Simulation summary

- YInW<sub>2</sub>O<sub>8</sub> (space group P-3m1): MGGAC (remark: doubtful) hole mass (harmonic mean over directions) 2.855 m_e
- Nb<sub>8</sub>Mn (space group I4/mmm): rev-vdW-DF2 calculated band gap 0.00 eV
- AgCNS (space group Pnnm): HSE06 hybrid DFT lattice constant a 7.162 Å, lattice constant b 11.41 Å, lattice constant c 4.253 Å, density 3.171 g/cm³, mean distance to the nearest neighbour 1.544 Å; vs measured: a = 7.043, b = 11.219, c = 4.083 Å (diffraction, on the paper's own axes); AgCNS (C2/c): density 3.746 g/cm³
- Ti3Pd5 (space group P4/mmm): GGA-PBEsol volume 15.0 Å³/atom
- SrBaSi (space group P4<sub>2</sub>/mmc): GGA-PBEsol energy of formation -0.30 eV/atom
- NbRh<sub>2</sub> (space group P6<sub>3</sub>/mmc): r2SCAN meta-GGA lattice constant a 4.392 Å, lattice constant c 5.435 Å, density 10.93 g/cm³, mean distance to the nearest neighbour 2.596 Å
- InSbF<sub>6</sub> (space group C2/m), shear strain of +0.75% between the [100] and [010] directions: r2SCAN meta-GGA shear stress 0.052 GPa
- LaCuPb (space group P6<sub>3</sub>mc): r2SCAN meta-GGA energy of formation -0.54 eV/atom
- CdBiO2I (space group I4mm): HSE06 hybrid DFT (remark: without LO-TO splitting) top optical phonon 452 cm-1
- AlGa3AsSb3 (space group Pmm2): r2SCAN meta-GGA mean electron mass 0.13 m_e
- ZnTe (space group P4<sub>2</sub>/mnm): GGA-PBEsol static permittivity 10.6; vs measured: ZnTe (zincblende, F-43m): static permittivity 9.7 (300 K)
- B4N3As (space group P3m1), -1.2% biaxial strain in the (0001) plane: BLYP volume 7.9 Å³/atom
- Si (space group Ia-3), pressure: 4.5 GPa: spline MEAM (force field) volume 16.9 Å³/atom; vs measured: Si (Ia-3) at ambient pressure: volume 18.26 Å³/atom (diffraction)
- LiPtAl<sub>2</sub> (space group Fm-3m): r2SCAN meta-GGA electron-phonon coupling constant λ 0.310, electrons' mean free path at 300 K 18.63 nm
- θ-Al<sub>2</sub>O<sub>3</sub> (space group C2/m), uniaxial [010] strain of -1.5%, laterally clamped: GGA-PBEsol energy relative to the unstrained cell 2.700 meV/atom, uniaxial stress, positive in tension -6.217 GPa
- LaAlTa<sub>2</sub>O<sub>8</sub> (space group Imm2): HSE06+BSE (remark: doubtful) binding energy of the lowest direct exciton 0.630 eV, energy of the lowest bright exciton 4.091 eV, refractive index at 589 nm with excitons 2.230